Simulation summary

At the HSE06 hybrid DFT level, tetragonal GaLi$_2$O$_4$Sc (I$\bar{4}$) (on the lattice of Li2GaAlO4) shows a theoretical smallest direct gap of 6.570 eV. At the GGA-PBEsol level, monoclinic CdHg$_2$In$_3$Sb$_3$Se$_3$ (Cm) (on the lattice of CdHg2In3Sb3S3) shows a lowest optical phonon at the zone centre (negative if imaginary) of 18.02 cm⁻¹. At the HSE06+D3 level, trigonal Cl$_2$SeZn$_2$ (P$\bar{3}$m1) (on the lattice of Zn2SCl2) shows a theoretical smallest direct gap of 2.490 eV. At the GGA-PBEsol level, monoclinic Cd$_5$S$_2$SeTe$_2$ (C2/m) shows an energy of formation of -0.40 eV/atom. According to HSE06 hybrid DFT, trigonal HgMn$_3$Se$_2$Te$_2$ (P3m1) (remark: not the ground state) has an energy of formation of -0.72 eV/atom. At the SOGGA level, monoclinic AgAlF$_6$Rb (C2) shows an energy of formation of -2.52 eV/atom. According to GGA-PBEsol, orthorhombic MoSi$_2$Ti$_3$ (Fmm2) (-1% uniaxial strain along [010]) has a theoretical band gap of 0.00 eV. According to vdW-DF-cx, monoclinic CaCl$_2$N$_2$ (C2/m) has a volume of 25.7 Å³/atom. At the HSE06 hybrid DFT level, tetragonal AlGaN$_5$Y$_3$ (I4mm) shows an energy of formation of -1.09 eV/atom. At the GGA-PBEsol level, GaN (+6.75% shear strain between [1-100] and [11-20]) shows an energy relative to the unstrained cell of 17.61 meV/atom and a shear stress of 7.334 GPa. At the GGA-PBEsol level, triclinic Al$_2$As$_4$Ga$_3$InP$_2$ (P1) shows an energy of formation of -0.35 eV/atom. At the GGA-PBEsol level, hexagonal Al$_3$Ir$_2$Mg$_3$Rh (P$\bar{6}$2m) (remark: without LO-TO splitting) shows a top optical phonon of 379 cm-1. At the TASK level, trigonal AgScSe$_2$ (P3m1) shows a hole mass (harmonic mean over directions) of 0.418 m_e. At the r2SCAN meta-GGA level, Mg2SSe (P-4m2) (-2.4% uniaxial strain along [001]) shows a mean transverse strain of 0.993 %. According to GGA-PBEsol, trigonal Cu$_2$LaSb$_2$Sr (P$\bar{3}$m1) has a resistivity times mean free path, ρλ (in the basal plane) of 23.23 10⁻¹⁶ Ω m², a resistivity times mean free path, ρλ (along c) of 124.3 10⁻¹⁶ Ω m², a Poisson's ratio (Hill average) of 0.248, a longitudinal speed of sound in a polycrystal of 4.190 km/s, a transverse speed of sound in a polycrystal of 2.424 km/s and an elastic Debye temperature of 275.6 K. According to HLE17, rhombohedral Au$_3$KNa$_2$P$_2$ (R$\bar{3}$m) has a mean electron mass of 0.34 m_e. At the r2SCAN+D4 level, InGaAl4N3P3 (Cm) (-3% uniaxial strain along [100]) shows a theoretical smallest direct gap of 0.999 eV. At the r2SCAN meta-GGA level, monoclinic Ge$_4$SSe$_3$ (Cm) shows a bulk modulus of 15 GPa. According to HSE06 hybrid DFT, hexagonal AgAl$_2$PtTi$_2$ (P$\bar{6}$m2) has a theoretical band gap of 0.00 eV. At the GGA-PBEsol level, triclinic GeO$_8$Si$_3$ (P1) shows a static permittivity of 4.3. At the r2SCAN meta-GGA level, tetragonal CaF$_4$Sr (P4/mmm) (1 + 1 superlattice) (remark: doubtful) shows a mean lattice thermal conductivity at 300 K of 5.840 W/(m K), a lattice thermal conductivity across the c axis at 300 K of 6.379 W/(m K), a lattice thermal conductivity along the c axis at 300 K of 4.761 W/(m K) and a mean lattice thermal conductivity at 300 K with a single isotope of each element of 5.852 W/(m K). In the lab, CaF4Sr (alloy, Fm-3m) shows a thermal conductivity of 3.38 W/(m K) (295 K). At the HSE06 hybrid DFT level, defect chalcopyrite CdIn$_2$Te$_4$ shows a theoretical band gap of 1.61 eV. Experimentally, it has a band gap of 1.27 eV (optical absorption). At the r2SCAN meta-GGA level, trigonal AgAlS$_2$ (P3m1) (-0.8% biaxial strain in the (11-20) plane) shows a volume of 18.1 Å³/atom. In the lab, unstrained AgAlS2 (P3m1) shows a volume of 18.14 Å³/atom (diffraction). According to BEEF-vdW, trigonal Rh$_9$Ta$_2$Ti (P$\bar{3}$m1) has a volume of 14.8 Å³/atom.